| crystal | space group | system | observed | theory | remark | result |
|---|---|---|---|---|---|---|
| Hf6InGaN | P3m1 | - | - | HISS | - | average volume per atom 18.9 A^3/atom |
| Ga13C2 | R-3m | - | - | DFT-PBEsol | - | lowest ω_opt(Γ) (< 0 if imaginary) 55.52 cm^-1 |
| ZnAl2SnO6 | R3 | R3-ordered, unlike-pair fraction 46% | - | hybrid DFT (HSE06) | - | energy difference ΔE with respect to the R3 arrangement having 100% dissimilar-atom pairs -24.48 meV atom⁻¹ |
| IrS2 | P42/mnm | - | IrS2 (Pnma): volume = 16.54 Å³/atom (diffraction) | TM | - | average volume per atom 17.4 A^3/atom |
| Ni2CoAl5 | Imm2 | - | - | BEEF-vdW | - | E_form -0.38 eV/atom |
| TaPt7 | I4/mmm | - | - | DFT (r2SCAN) | doubtful | density of states N(E) averaged over approximately EF ± 0.2 eV 0.794 states/eV per atom |
| MoAlO2 | R-3m | - | - | DFT-PBEsol | - | average volume per atom 10.9 A^3/atom |
| InGaZnO4 | R3m | - | - | DFT (LDA) | - | harmonic average of the effective mass of holes over crystal directions 1.006 m_e |
| Tl2Ti2O7 | C2/m | - | - | DFT (LDA) | doubtful | harmonic average of the effective mass of holes over crystal directions 1.331 m_e |
| Be2Si2P3Sb | C2 | on the lattice of Be2Si2P3As | - | hybrid DFT (HSE06) | - | computed minimum direct band gap 1.302 eV |
| Rb2Cu2STe | Amm2 | - | - | DFT-PBEsol | - | electron effective mass m* 0.33 m_e |
| KAgCl3 | C2/c | - | - | SCAN+rVV10 | - | E_form -1.25 eV/atom |
| Zr6CuP2 | P-62m | - | - | DFT (r2SCAN) | without LO-TO splitting | highest phonon wavenumber at q = 0 (without LO–TO splitting) 299 cm^-1 |
| TiNb5NiPt | Pmm2 | -1.5% (100) biaxial strain | - | MACE-MPA-0 (machine-learned potential) | - | average volume per atom 16.5 A^3/atom |
| Zn2SnGeAs4 | Aem2 | - | - | PET-OMat-S (machine-learned potential) | - | polycrystalline shear modulus in the Voigt-Reuss-Hill approximation 29.56 GPa; polycrystalline Young's modulus (Hill) 74.74 GPa; maximum zone-centre phonon frequency ω_max of the modelled cell 253.9 cm^-1; E − E(I-4 ordering) 22.85 meV atom⁻¹; polycrystalline Poisson's ratio ν (Hill average) 0.264; longitudinal wave speed cL in a polycrystal 4.231 km/s |
| Ir2Pd2CoNi3Si4 | Amm2 | - | - | BEEF-vdW | - | density of states N(E) averaged over approximately EF ± 0.4 eV 0.554 states/eV per atom |
| NbCoPtAl | F-43m | - | - | DFT (r2SCAN) | - | density of states N(E) averaged over approximately EF ± 0.2 eV 0.693 states/eV per atom; mean carrier speed at the Fermi energy 3.374 10⁵ m/s; DOS spin polarization near EF -29.36 %; largest single-site spin moment (m_max) 1.733 μ_B |
| Hf6PdSn | P3 | - | - | HSEsol | - | density of states N(E) averaged over approximately EF ± 0.4 eV 0.648 states/eV per atom |
| SrMg2Au2In2 | R-3m | - | - | DFT-PBEsol | - | average volume per atom 23.6 A^3/atom |
| C4H8CuN2O4 | P21/c | at a pressure of 2 GPa | C4H8CuN2O4 (P21/c) at ambient pressure: volume = 8.43 Å³/atom (298 K, diffraction) | rVV10 | - | average volume per atom 7.8 A^3/atom |
| Mn3Co4Pt | P-4m2 | - | - | DFT-PBEsol | doubtful | density of states N(E) averaged over approximately EF ± 0.2 eV 1.050 states/eV per atom; DOS spin polarization near EF -41.51 %; largest single-site spin moment (m_max) 2.765 μ_B |
| Fe4IrCoSi2 | P-4m2 | - | - | hybrid DFT (HSE06) | - | density of states N(E) averaged over approximately EF ± 0.2 eV 0.162 states/eV per atom; DOS spin polarization near EF 79.92 %; largest single-site spin moment (m_max) 3.173 μ_B |
| Cu3NbSe3Te | R3m | - | - | DFT (r2SCAN) | - | average volume per atom 23.6 A^3/atom |
| 2H delafossite CuAlO2 | - | +0.5% (10-10) biaxial strain | - | DFT-PBEsol | - | electron effective mass m* 0.66 m_e |